r²SCAN gives hexagonal tungsten silicide [P6222] (-1% biaxial strain in the (10-10) plane) (remark: without LO-TO splitting) an ω_max(Γ) of 438 cm-1. In experiments on WSi2 (I4/mmm), the highest zone-centre phonon is 450 cm⁻¹ (film, Raman scattering). r²SCAN predicts that magnesium aluminium oxide spinel (-4.5% uniaxial strain along [111]) (remark: without LO-TO splitting) has an ω_max(Γ) of 803 cm-1. Experimentally, unstrained MgAl2O4 (cubic spinel, Fd-3m) has a highest zone-centre phonon of 768 cm⁻¹ (single crystal, confocal Raman). PBEsol predicts that AgZn2InO4 [I-42m] (remark: without LO-TO splitting) has an ω_max(Γ) of 553 cm-1. r²SCAN predicts that scheelite calcium wolframate (-0.75% biaxial strain in the (001) plane) (remark: without LO-TO splitting) has an ω_max(Γ) of 929 cm-1. When unstrained CaWO4 (I41/a) is measured, the highest zone-centre phonon is 910 cm⁻¹ (spontaneous Raman). Stillinger-Weber (force field) gives Cd3HgS3Se [P3m1] (remark: without LO-TO splitting) an ω_max(Γ) of 370 cm-1. r²SCAN predicts that YAu2Ge2 [I4/mmm] (at 6 GPa) (remark: without LO-TO splitting) has an ω_max(Γ) of 316 cm-1. PBEsol predicts that bismuth oxysulphide (Bi2O2S) [Pnnm] (-0.5% uniaxial strain along [001]) (remark: doubtful: this method may have relaxed the cell to another structure than the given one; without LO-TO splitting) has an ω_max(Γ) of 519 cm-1. PBEsol gives HfNiZn2 [F-43m] (on the lattice of HfPdZn2) (remark: doubtful: differences from other cells or methods may come from unequal k-meshes, smearings or other settings; without LO-TO splitting) an ω_max(Γ) of 178 cm-1. LDA gives SiGeS4 [I41/a] (remark: without LO-TO splitting) an ω_max(Γ) of 599 cm-1. PBEsol gives In2PbBr2I2 [C2/m] (remark: without LO-TO splitting) an ω_max(Γ) of 116 cm-1. optB88-vdW gives half-Heusler TiCoAs [F-43m] (remark: without LO-TO splitting) an ω_max(Γ) of 276 cm-1. r²SCAN predicts that In4Al3Sb3As4 [R3m] (remark: without LO-TO splitting) has an ω_max(Γ) of 358 cm-1. PET-OMAD-S (machine-learned potential) gives Pd5Ag3 [Cmmm] (remark: without LO-TO splitting) an ω_max(Γ) of 211 cm-1. HSE06 gives ZrPdAuSn [F-43m] (on the lattice of ZrPdCuSn) (remark: without LO-TO splitting) an ω_max(Γ) of 179 cm-1. PBEsol predicts that CaTa2O6 [P4/mmm] (remark: without LO-TO splitting) has an ω_max(Γ) of 913 cm-1. r²SCAN predicts that InAlAsSb [P2221] (remark: without LO-TO splitting) has an ω_max(Γ) of 330 cm-1. MACE-MPA-0 (machine-learned potential) predicts that CaCdCu [P4/nmm] (remark: without LO-TO splitting) has an ω_max(Γ) of 150 cm-1. HSE06+D3 predicts that trifluorosilane (SiHF3) [Cmc21] (at 4.5 GPa) (remark: without LO-TO splitting) has an ω_max(Γ) of 2456 cm-1. SevenNet-0 (machine-learned potential) gives Ca2MgNP [P4/mmm] (remark: without LO-TO splitting) an ω_max(Γ) of 450 cm-1. PET-OMat-S (machine-learned potential) predicts that AgCuZnPbSe4 [I-4] (remark: without LO-TO splitting) has an ω_max(Γ) of 192 cm-1. r²SCAN predicts that In2Al2P3As [P-4m2] (remark: without LO-TO splitting) has an ω_max(Γ) of 421 cm-1. PBEsol gives La6Sn3O2 [I4/mmm] (remark: without LO-TO splitting) an ω_max(Γ) of 286 cm-1. PBEsol gives BaCdOPo [P63mc] (remark: without LO-TO splitting) an ω_max(Γ) of 483 cm-1. r²SCAN gives rutile tin(IV) oxide [P42/mnm] (+3.6% shear strain between [001] and [110]) (remark: without LO-TO splitting) an ω_max(Γ) of 764 cm-1. Experiment gives unstrained SnO2 (rutile, P42/mnm) a highest zone-centre phonon of 782 cm⁻¹ (single crystal, B2g, Raman active).